Compound, Symmetry, System, experiment, Functional, Remark, Result
Ga2B3As3Sb2, Imm2, in the Al2B3As3Sb2 lattice, -, PBEsol, -, DOS within ~0.2 eV of EF 0.185 states/eV per atom
InAl5PAs5, P3m1, -, -, r²SCAN+D3(BJ), -, electron effective mass m* 0.42 m0
KLaSn2O6, I-42m, +2% biaxial strain parallel to (001), -, HSE06@PBE, -, calculated Eg 3.01 eV
PbSnSTe, P21/m, -, -, PET-OMAD-S (machine-learned potential), without LO-TO splitting, highest phonon wavenumber at q = 0 (without LO–TO splitting) 160 1/cm
CsTiSe2, C2/c, "-3% biaxial strain in the (100) plane, other dimensions held", -, PBEsol, -, total magnetic moment per atom 0.25 μB/atom
Li4Zn3, P6/mmm, -, -, PBEsol, -, DOS within ~0.2 eV of EF 0.340 states/eV per atom; structural energy difference relative to the I4/mmm form -42.34 meV/atom
ordered Sn0.5Ge0.5Bi2Te4, Cm, -1.5% axial strain in the [010] direction, -, MACE-MPA-0+D3(BJ) (machine-learned potential), -, "energy difference ΔE with respect to the unstrained lattice 0.828 meV/atom; uniaxial stress (+ tensile, − compressive) -0.544 GPa"
Hg2SiTe4, I-42m, -, -, SG4, -, reciprocal of the direction-averaged inverse hole effective mass 0.157 m0; isotropic shear modulus μ (Hill approximation) 12.27 GPa; VRH Young's modulus 31.51 GPa; elastic stiffness constant C11 40.11 GPa; elastic stiffness constant C12 12.81 GPa
ordered CoSi1.5Ge0.5, Pn-3m, -, -, r²SCAN+rVV10, -, calculated Eg 0.00 eV
C14H10N4O4, P-1, at a pressure of 1 GPa, -, DD-r²SCANH, -, calculated Eg 6.19 eV
rhombohedral BiFeO3, R3c, +1% biaxial strain parallel to (11-20), "BiFeO3 (R3c): ordered moment = 3.9 μB (for Fe, give or take 0.2, including the spin that spreads onto neighbouring oxygen, at 5 K, by inelastic neutron scattering, on a single crystal)", HSE06, -, calculated minimum vertical band gap 3.615 eV; highest spin moment of any atom 4.065 Bohr magnetons; energy difference ΔE with respect to the unstrained lattice 1.250 meV/atom; mean in-plane stress (negative in compression) 1.562 GPa
Ba3Ag3AuIn2, Cm, +0.5% biaxial strain parallel to (100), -, r2SCAN, -, distance from Ag to its farthest first-shell neighbor 3.615 Å; out-of-plane strain ε⊥ for the (100) orientation -0.497 %